crystal & symmetry & system & observed & theory & remark & result \\
\hline
tetragonal ScYN2 & I41/amd & (001) face, 9.3 Å thick & - & r²SCAN & - & ionisation energy 3.33 eV \\
CaMn4Ge6 & I-42m & (001) surface, 8.7 Å film & - & r²SCAN & doubtful & WF 4.84 eV \\
Ni3AgCu4 & Pmm2 & neutral Ni-on-Ag antisite, 32-atom cell & - & r²SCAN & - & average outward displacement of the defect's nearest neighbors -0.062 Å; largest displacement magnitude among host-lattice atoms 0.100 Å \\
rhombohedral AlGa3InN5 & R3m & - & - & r²SCAN & - & a 3.225 Å; lattice parameter c 39.90 Å \\
cubic Al16Ir7Ti6 & Fm-3m & substitutional Au impurity at the Ti site, 1/6 substitution & - & MS-PBEl & - & electronic density of states near the Fermi level (within about 0.4 eV) 0.518 states/eV per atom \\
tetragonal ZrHf4C5 & I4/mmm & - & - & PET-OMat-S (machine-learned potential) & - & volume per atom 12.6 Å3/atom \\
triclinic BiCdSb & P1 & neutral Cd vacancy defect (site 2 of 2), 36-atom cell, chemical potentials of the pure elements & - & LDA & doubtful: it includes the strain energy of another functional's geometry & formation enthalpy 0.44 eV \\
orthorhombic Al2FeMn & Cmcm & (110) face, 8.1 Å thick & - & GGA-PBEsol & - & total magnetic moment per atom 0.91 μ_B/atom \\
hexagonal AlRuTa8C6 & P-6m2 & - & - & PET-MAD-S 1.6 (machine-learned potential) & - & bulk modulus K 211 GPa \\
Cd3ZnO4 & Cmmm & - & Cd3ZnO4 (alloy, Fm-3m): optical gap 2.8 eV & r2SCAN0 & - & calculated widest DOS gap near the Fermi level E_F 2.001 eV; calculated energy of the lowest unoccupied state relative to the highest occupied state 2.001 eV \\
Ca2Pt7GaSi3 & I-4m2 & - & - & HSE & - & electronic density of states near the Fermi level (within about 0.4 eV) 0.211 states/eV per atom \\
tetragonal CrHf2Si2 & P4/mbm & neutral Hf vacancy defect, 30-atom cell, chemical potentials of the pure elements & - & GGA-PBEsol & - & formation enthalpy 4.02 eV \\
trigonal In3Ni2 & P-3m1 & substitutional Cr impurity at the In site (11-fold site), 1/18 substitution & - & r²SCAN & - & substitution energy 0.98 eV \\
orthorhombic Mo5Ti2Ta & Fmmm & - & - & MACE-MPA-0 (machine-learned potential) & - & volume per atom 16.1 Å3/atom \\
orthorhombic PbSe3 & Pnma & neutral Pb vacancy defect, supercell of 32 atoms, under lead-rich conditions & - & SCAN+rVV10 & doubtful: it includes the strain energy of another functional's geometry & formation enthalpy 1.85 eV \\
monoclinic LuH2O2Cl & P21/m & (010) face, 6.9 Å thick & - & HSE12 & - & calculated lowest direct bandgap 6.390 eV \\
rhombohedral Sn6AuCo & R-3 & - & - & r2SCAN+SOC & - & electronic density of states near the Fermi level (within about 0.4 eV) 0.496 states/eV per atom \\
cubic AgPd2Se4 & Fd-3m & neutral Ag antisite on the Pd site, 56-atom cell, chemical potentials of the pure elements & - & HSE & doubtful: it includes the strain energy of another functional's geometry & formation enthalpy 1.19 eV \\
tetragonal SnCo4Sc5 & P4/mmm & (110) face, 6.5 Å thick & - & HSE12s & doubtful & WF 3.96 eV \\
cubic TcCs2Br6 & Fm-3m & (110) face, 7.4 Å thick & - & HSE & - & calculated VBM–CBM gap 0.00 eV \\
triclinic Mo8WTa3 & P1 & substitutional Ti impurity at the Mo site (site 1 of 8), 1/16 substitution & - & r2SCAN+SOC & - & electronic density of states near the Fermi level (within about 0.4 eV) 0.501 states/eV per atom \\
monoclinic AlGaIn2P4 & Pm & neutral Ga vacancy defect (site 1 of 2), 32-site supercell & - & r²SCAN & - & average outward displacement of the defect's nearest neighbors -0.118 Å; largest displacement magnitude among host-lattice atoms 0.268 Å \\
orthorhombic NbK3O2S2 & Fmm2 & (110) face, 13.7 Å thick & - & GGA-PBEsol & - & ionisation energy 5.29 eV \\
Hf4Sb2AsP & - & (11-20) film, about 8 Å thick & - & vdW-DF3-opt2 & - & WF 4.36 eV \\